* hcp Al (P63/mmc), (11-20) surface, 8.5 Å film: DFT-PBE calculated band gap 0.0 eV; vs experiment: bulk Al (Fm-3m): band gap = 0 eV (a metal, no gap)
* CoNiSi4 (R-3m): AM05 density of states within about 0.4 eV of the Fermi level 0.187 states/eV per atom
* (11$\bar{2}$0)-oriented CdZn$_2$SSe$_2$ surface (P3m1), film thickness 6.0 Å: PBEsol+D3 (remark: doubtful: it includes the strain energy of another functional's geometry) surface energy 0.7 J/m²
* Ni3In2Bi2 (C2/m), (001) surface, 10.2 Å film: vdW-DF-C09 work function 4.1 eV
* Sc$_2$SeTe$_2$ (R$\bar{3}$m): DFT (LDA) density of states within about 0.2 eV of the Fermi level 0.142 states/eV per atom
* RuCoSi$_4$ (C2/m): DFT-PBEsol elastic Debye temperature 483.8 K
* mercuric sulfate (HgSO$_4$), Hg-site Au in a sheet, 1 in every 4 substituted: HSE06@PBE calculated gap between filled and empty levels 1.934 eV, net spin moment of the cell 1 μB, largest spin moment on one atom 0.450 μB
* (010)-oriented ferroelectric sodium nitrite surface, film thickness 10.8 Å: DFT-PBEsol surface energy 0.3 J/m²
* B3P2As (Imm2), S substituting for As, 1 in 5: DFT-r2SCAN (remark: doubtful) substitution energy 1.2 eV
* WRuO4 (Cmmm): DFT-PBE formation energy -1.5 eV per atom
* pyrite iridium diselenide: DFT-PBEsol formation energy -0.3 eV per atom
* BiSbSe$_2$Te, ultrathin sheet: WC ionization energy 5.8 eV
* Ge2SbAlTe5 (P3m1), Bi substituting for Te (next to 6 Ge), 1 in 20: DFT (LDA) calculated gap between filled and empty levels 0.000 eV
* (11$\bar{2}$0)-oriented ScCuS$_2$ surface (P3m1), film thickness 9.3 Å: HSEsol calculated band gap 2.0 eV; vs experiment: bulk ScCuS2 (P3m1): band gap = 2.05 eV (powder, diffuse reflection spectroscopy)
* FePSe3 (R-3), sheet, 3 layers: DFT (LDA) (remark: doubtful) work function 5.0 eV
* cesium triiodide (CsI$_3$) (Pnma), (001) surface plane, film thickness 10.1 Å: DFT-PBEsol ionization energy 5.9 eV
* chromium(III) oxychloride (CrOCl), neutral vacancy on the Cl sublattice in a sheet, 24-atom supercell: DFT (LDA) net spin moment of the cell 25 μB, largest spin moment on one atom 3.087 μB
* CuZnO2 (P3m1), N substituting for O (site 3 of 6), 1 in 18: SevenNet-0 (machine-learned potential) substitution energy 3.6 eV
* C1 Mo1 N1 Ti3 (#44): PBE+rVV10L density of states within about 0.2 eV of the Fermi level 0.485 states/eV per atom
* ZnCd3S4 (P-43m), neutral Cd interstitial, 32-atom cell, from the pure elements: DFT-r2SCAN formation energy 2.8 eV
* ZnCdHg$_{10}$Te$_{12}$ (P1): PBEsol+D3 (remark: doubtful: it includes the strain energy of another functional's geometry) energy of mixing from CdHg5Te6 and ZnHg5Te6 in the P1 structure 0.628 meV/atom
* ilmenite-type MnNiO$_3$ (R$\bar{3}$), neutral vacancy on the Mn sublattice, relative to the pure elements, supercell of 40 atoms: r2SCAN+rVV10 (remark: doubtful: it includes the strain energy of another functional's geometry) formation energy 8.7 eV
* (110)-oriented CoNi$_2$Cu$_3$ surface (Pmmm), film thickness 6.2 Å: EAM (force field) surface energy 1.6 J/m²
* silver diphosphide (AgP$_2$) (P2$_1$/c), P-site Sn (5-fold site), 1 in every 16 substituted: DFT (LDA) (remark: doubtful: it includes the strain energy of another functional's geometry) substitution energy 0.8 eV